DFT results

RaLuAcTiO₆ in #216 was studied in PBE0, where its calculated least direct gap equals 5.29 eV, its calculated band gap with spin-orbit coupling equals 5.17 eV, its density equals 9.05 g/cm³ and its energy above competing phases equals 49 meV/atom.

Gd₈W₉Mo₃O₄₈ in #146 was studied in HSE06, where its calculated least direct gap equals 5.89 eV, its density equals 4.18 g/cm³ and its energy above competing phases equals -21 meV/atom.

Within HSE06, (C₂H₆)(CH₄)(HCl)₂(PBrF₂) in #1 is found to have a calculated least direct gap of 6.28 eV.

chalcopyrite BeSiAs₂ was studied in HSE06, where its calculated least direct gap equals 1.66 eV and its calculated band gap with spin-orbit coupling equals 1.55 eV.

BeAl2Ta2O9 in R-3c was studied in HSE06, where its calculated least direct gap equals 5.62 eV, its calculated band gap with spin-orbit coupling equals 5.25 eV, its density equals 7.04 g/cm³ and its energy above competing phases equals 69 meV/atom.

BeCd₂ZnAs₈ in #21 was studied in HSE06, where its calculated least direct gap equals 1.53 eV.

baddeleyite-type TiO₂ in #14 was studied in r2SCAN, where its calculated least direct gap equals 2.77 eV. Measurements on TiO2 (anatase, I41/amd) find a smallest direct gap of 3.98 eV (experiment quoted from earlier work).

Within HSE06, Mg₂Mn₃Mo₅N₁₀ in #160 is found to have a calculated least direct gap of 2.11 eV.